Simulation summary

compound; symmetry; system; functional; remark; result; observed
CsScUSe5; Cmcm; neutral V_Se center (5-fold site), 32-atom supercell, elemental reference states; SevenNet-l3i5 (machine-learned potential); -; defect formation energy 0.23 eV; -
Fe3Si4; C2/m; -; DFT (PBEsol); -; "polycrystalline P-wave velocity 7.425 km s⁻¹; polycrystalline transverse sound velocity 3.947 km s⁻¹; Debye temperature from elastic constants 568.0 K"; -
SrMg4AgZn2; R-3m; neutral Mg_i center, 32-atom supercell, elemental reference states; SevenNet-l3i5 (machine-learned potential); doubtful; defect formation energy 0.43 eV; -
Sc2AuGa3; P3m1; -; DFT (PBEsol); -; mean density of states in a window of roughly ±0.4 eV centred on EF 0.346 states/eV per atom; -
MgTi2Mo (110); P4/mmm; d_slab = 9.1 Å; optPBE-vdW; -; surface energy σ 1.79 J/m²; -
Mg5YAg6; P2/m; -; DFT (PBEsol); -; atomic volume 18.8 Å³ per atom; -
SrSn2Se3 (10-10); P-3m1; d_slab = 7.4 Å; GW (G0W0@r2SCAN); -; calculated smallest direct gap 1.540 eV; -
Pd5Zn; P-62m; neutral V_Pd center (next to 10 Pd and 2 Zn), Pd-rich environment, 36 atoms per supercell; SevenNet-0 (machine-learned potential); -; defect formation energy 0.97 eV; -
ZrTi4Ir; C2/m; -; DFT (PBEsol); without LO-TO splitting; highest optical phonon frequency at Γ 254 cm^-1; -
Pb6S5; C2/m; -; r2SCAN meta-GGA; -; bulk modulus B 46 GPa; -
SrPb2F6 (001); Immm; d_slab = 12.4 Å; DFT-LDA; -; surface energy σ 0.51 J/m²; -
La3Ga3Al; P-1; -; DFT (PBEsol); -; "a-axis lattice constant 4.604 Å; length of lattice vector b 5.956 Å; lattice parameter c 13.75 Å"; -
Zr2NiCu (100); P2_1/m; d_slab = 9.9 Å; vdW-DF-C09; -; work function φ 3.32 eV; -
Zr2PdAl3; R-3m; Nb_Zr center, 1 of 8 replaced; r2SCAN meta-GGA; -; "a-axis lattice constant 5.322 Å; lattice parameter c 12.57 Å; ⟨dNN⟩ (dopant site, 16-fold coordination) 3.091 Å; per-atom volume change ΔV/V0 -1.260 %"; -
La2IrRh3Ga4; P-4m2; neutral V_Rh center (site 3 of 3), 30-site supercell; r2SCAN meta-GGA; -; mean density of states in a window of roughly ±0.4 eV centred on EF 0.521 states/eV per atom; -
AgBiSBr2; Cmcm; Cl_S center, 1 of 6 replaced; vdW-DF-cx; -; calculated highest occupied to lowest unoccupied eigenvalue gap 0.000 eV; -
TaNbWVS8; Pmm2; -; HSE06+D3(BJ); doubtful: it includes the strain energy of another functional's geometry; formation energy -1.17 eV atom⁻¹; -
CoPt3; Pm-3m; -; r2SCAN meta-GGA; -; "mean density of states in a window of roughly ±0.4 eV centred on EF 0.784 states/eV per atom; spin polarization P close to the Fermi level -20.11 %; maximum spin magnetic moment on a single atom 2.221 Bohr magnetons"; ordered moment 1.64 μB (for Co, polarized neutron diffraction)
double perovskite Sr2AlTaO6; Fm-3m; Ru substituting for Ta, 1 in 4; MS0; -; "net spin magnetisation per cell 3 Bohr magnetons; maximum spin magnetic moment on a single atom 1.954 Bohr magnetons"; -
CuIn4 (001); P4/nbm; d_slab = 11.5 Å; HSEsol; -; calculated electronic band gap 0.00 eV; -
Y3SbO7; Cmcm; Sn_Sb center, 1 of 4 replaced; MACE-MPA-0 (machine-learned potential); -; ΔE_sub 0.13 eV; -
SrPt2CuGa; I-4m2; Ag_Cu center, 1 of 5 replaced; r2SCAN meta-GGA; -; mean density of states in a window of roughly ±0.4 eV centred on EF 0.397 states/eV per atom; -
LaPdGa2Si; C2; Ni_Si center, 1 of 5 replaced; DFT (PBEsol); -; mean density of states in a window of roughly ±0.4 eV centred on EF 0.407 states/eV per atom; -
CaRu2SiP; Fmm2; -; r2SCAN meta-GGA; -; "density 6.119 g/cm3; average nearest-neighbor distance ⟨dNN⟩ 2.498 Å; mean Ru–neighbor distance (4 nearest neighbors) 2.346 Å"; -
Zr3NiCu2Al3; P31m; neutral Cu interstitial, 27-atom cell; DFT (PBEsol); -; mean density of states in a window of roughly ±0.4 eV centred on EF 0.568 states/eV per atom; -
TiIr2In (110); P4/mmm; d_slab = 4.2 Å; mBEEF; doubtful: it includes the strain energy of another functional's geometry; surface energy σ 1.91 J/m²; -
Cs2AgCuO4 (010); Amm2; d_slab = 5.2 Å; SevenNet-0 (machine-learned potential); -; surface energy σ 0.13 J/m²; -
AgCu3; -; (110)-oriented film, around 8 Å thick, {100} surface in the parent cubic setting, substitutional Pt on the outermost Ag sites; r2SCAN meta-GGA; -; work function φ 4.84 eV; -
RbMnP; P4/nmm; (100) surface, 13.4 Å film; r2SCAN meta-GGA; doubtful; "mean density of states in a window of roughly ±0.2 eV centred on EF 0.562 states/eV per atom; spin polarization P close to the Fermi level -2.90 %"; -
Ga3NPAs; P3m1; neutral V_As center (site 1 of 2), 36-site supercell; optPBE-vdW; doubtful; net spin magnetisation per cell 0.969 Bohr magnetons; -
Ni6AuCu2Sn3; I4/mmm; neutral H_i center, 24-site supercell; r2SCAN-L; -; mean density of states in a window of roughly ±0.4 eV centred on EF 0.516 states/eV per atom; -
LaPt2PdSi2; C2/m; Ir_Pt center, 1 of 8 replaced; PET-MAD-S 1.6 (machine-learned potential); -; ΔE_sub 0.26 eV; -